First-principles data

[HSEsol] titanium orthosilicate (TiSiO4) [Cmmm], (100) surface plane, 6.3 Å thin film: ionisation energy = 9.07 eV
[rev-vdW-DF2] Bi3SbS2Te4 [Cm], ultrathin sheet, number of layers: 1 (remark: doubtful): ionisation energy = 5.49 eV
[DFT-PBE] Ga2SeS, sheet (remark: doubtful): ionisation energy = 5.90 eV
[DFT-PBEsol] ScAlN2 [P3m1], (11-20) surface, 10.0 Å film: ionisation energy = 4.33 eV
[r²SCAN+D3(BJ)] rhombohedral antimony selenide [R-3m], ultrathin sheet, 3L: ionisation energy = 5.26 eV [lab value: Sb2Se3 (orthorhombic, Pbnm setting, Pnma): ionisation energy 5.13 eV ((100) face, XPS valence band edge and secondary electron cut-off)]
[rev-vdW-DF2] LiSbO2 [P4mm], ultrathin sheet, number of layers: 1 (remark: doubtful): ionisation energy = 4.83 eV
[DFT-PBE] GeTiO4 [Cmmm], (100) surface plane, 13.0 Å thin film: ionisation energy = 7.60 eV
[DFT-PBE] Y2Ni2SiTe [R3m], (11-20) surface, 8.6 Å film: ionisation energy = 2.73 eV
[DFT (LDA)] alpha-V2O5 [Pmmn], (010) surface, 17.5 Å film: ionisation energy = 6.58 eV
[PBEsol+D3] In4Se3S [Cm], ultrathin sheet, 2L (remark: doubtful): ionisation energy = 5.63 eV
[DFT-HSE06] Ge4I5Br3, ultrathin sheet (remark: doubtful): ionisation energy = 6.32 eV
[DFT-PBEsol] beta-AlGaO3, (100) surface plane, 5.9 Å thin film: ionisation energy = 6.94 eV
[PBE0] beta-magnesium chloride [P-3m1], ultrathin sheet, 2L: ionisation energy = 9.51 eV
[RPBE] B2AsSb [R3m], (11-20) surface plane, 8.9 Å thin film: ionisation energy = 4.62 eV
[PBE+D3(BJ)] rutile GeO2 [P42/mnm], (100) surface, 4.5 Å film: ionisation energy = 8.39 eV
[DFT-PBEsol] geikielite (magnesium titanate) [R-3], (0001) surface plane, 9.2 Å thin film: ionisation energy = 5.98 eV
[DFT-r2SCAN] WSeTe [P6_3mc], ultrathin sheet, number of layers: 1 (remark: doubtful): ionisation energy = 5.50 eV
[DFT-PBEsol] antifluorite Mg2Sn [Fm-3m], (111) surface, 3.9 Å film: ionisation energy = 3.74 eV
[DFT-PBEsol] GaIn4As2Sb3 [Cm], (010) surface plane, 8.9 Å thin film: ionisation energy = 4.68 eV
[r²SCAN+D4] aluminum oxychloride (AlOCl) [Pmmn], ultrathin sheet, number of layers: 1: ionisation energy = 8.22 eV
[r²SCAN+D4] GaInSe2 [R3m], ultrathin sheet, 2L (remark: doubtful): ionisation energy = 6.03 eV
[DFT-PBE] wurtzite CdTe [P63mc], (10-10) surface, 8.1 Å film: ionisation energy = 5.33 eV [lab value: CdTe (F-43m): ionisation energy 5.7 eV]
[DFT-r2SCAN] Na3As-type rubidium arsenide, (0001) surface plane, 10.9 Å thin film: ionisation energy = 1.90 eV
[DFT-PBE] AgYCs2F6 [Fm-3m], (110) surface plane, 6.6 Å thin film: ionisation energy = 6.01 eV